Simulation summary

| Formula | Symmetry | Case | Theory | Remark | Highest phonon wavenumber at q = 0 (without LO–TO splitting) [cm⁻¹] | lab value |
|---|---|---|---|---|---|---|
| copper gallium disulfide | P4/mmm | - | LDA | without LO-TO splitting | 329 | CuGaS2 (chalcopyrite, I-42d): highest zone-centre phonon = 372 cm⁻¹ (Raman spectroscopy) |
| Hf1 O6 Ru1 Sr2 | C2/m, no. 12 | - | MACE-MPA-0 (machine-learned potential) | without LO-TO splitting | 727 | - |
| TaW<sub>4</sub> | C2/m | - | EAM (force field) | without LO-TO splitting | 218 | - |
| NaCdHBr<sub>2</sub> | Pmmm | - | PBEsol | without LO-TO splitting | 1583 | - |
| Ni7Si4 | P-6m2 | - | PBEsol | without LO-TO splitting | 433 | - |
| double perovskite BYNO | - | - | PBE | without LO-TO splitting | 775 | highest zone-centre phonon = 806 cm⁻¹ (powder, Raman) |
| Mg5Zn2O7 | C2/m | - | rigid-ion Morse (force field) | without LO-TO splitting | 658 | - |
| tin carbide | P3m1 | - | PBE | without LO-TO splitting | 794 | - |
| KSb2 | Fd-3m | - | MACE-MPA-0 (machine-learned potential) | without LO-TO splitting | 110 | - |
| HfSSe | P3m1 | applied [1-100]–[11-20] shear of +3% | PBE+D3(BJ) | without LO-TO splitting | 305 | - |
| ordered CuIn<sub>0.5</sub>Al<sub>0.5</sub>O<sub>2</sub> | P2/m | - | PBE | without LO-TO splitting | 676 | - |
| ordered Si<sub>0.5</sub>Ge<sub>0.5</sub> | Amm2 | (100) biaxial strain, ε = -1.2% | GFN1-xTB (tight binding) | without LO-TO splitting | 426 | Si0.5Ge0.5 (diamond-type random alloy, Fd-3m): highest zone-centre phonon = 490 cm⁻¹ (film, 300 K, Raman scattering) |
| MnFe2Co | P-6m2 | - | MEAM (force field) | without LO-TO splitting | 293 | - |
| rosiaite-type lead metaantimonate | - | (10-10) plane strained biaxially by +2.4%, remaining dimensions unchanged | PBEsol | without LO-TO splitting | 607 | - |
| manganese(II) selenide | P6<sub>3</sub>/mmc | +0.5% [0001] uniaxial strain | r²SCAN | without LO-TO splitting | 217 | - |
| Fe<sub>6</sub>PtAu | P4/mmm | - | MACE-MPA-0 (machine-learned potential) | without LO-TO splitting | 209 | - |
| O1-NiO2 | P-3m1 | - | PBE+D3(BJ) | without LO-TO splitting | 629 | - |
| Fe<sub>2</sub>Ni | C2/m | - | MACE-MPA-0 (machine-learned potential) | without LO-TO splitting | 231 | - |
| TiTa<sub>2</sub>Al<sub>9</sub> | Fmmm | (001) biaxial strain, ε = +1% | PET-OMat-S (machine-learned potential) | without LO-TO splitting | 360 | - |
| ordered Ga<sub>1.5</sub>Al<sub>0.5</sub>NSb | Cmm2 | - | MACE-MPA-0 (machine-learned potential) | doubtful: it relaxed to a cell whose proportions differ from the given one's by over 8%; without LO-TO splitting | 506 | - |
| ordered CdS<sub>0.5</sub>Se<sub>0.25</sub>Te<sub>0.25</sub> | P4mm | - | optB88-vdW | without LO-TO splitting | 255 | - |
| NaLaSn<sub>2</sub>O<sub>6</sub> | Imm2 | - | SevenNet-0 (machine-learned potential) | without LO-TO splitting | 699 | - |
| VZn<sub>3</sub> | Pm-3m | (001) plane strained biaxially by -4.5%, remaining dimensions unchanged | PBE | without LO-TO splitting | 311 | - |
| ordered Rb<sub>0.5</sub>K<sub>0.5</sub>MgF<sub>3</sub> | P4/mmm | - | SevenNet-l3i5 (machine-learned potential) | without LO-TO splitting | 426 | - |
| InGa<sub>4</sub>AlN<sub>6</sub> | Cm | - | GFN1-xTB (tight binding) | without LO-TO splitting | 504 | - |
| In<sub>6</sub>P<sub>5</sub>As | P3m1 | - | PET-MAD-S 1.6 (machine-learned potential) | without LO-TO splitting | 334 | - |
| LiPSe2 | Cm | - | r²SCAN | without LO-TO splitting | 413 | - |
| 1T-hafnium diselenide | P-3m1 | applied [11-20]–[0001] shear of +2.4% | MACE-MPA-0+D3(BJ) (machine-learned potential) | without LO-TO splitting | 213 | - |
| SiTeO<sub>4</sub> | Cmmm | - | SevenNet-l3i5 (machine-learned potential) | without LO-TO splitting | 746 | - |
| SrCd2As2 | P-3m1 | +2.4% biaxial strain in the (0001) plane | PBE+D3 | without LO-TO splitting | 156 | - |
| GeBiSbSe<sub>4</sub> | I-4m2 | - | SevenNet-0 (machine-learned potential) | without LO-TO splitting | 138 | - |
| Pt<sub>2</sub>ZnAg | P4/mmm | (001) biaxial strain, ε = -1% | MACE-MPA-0 (machine-learned potential) | without LO-TO splitting | 179 | - |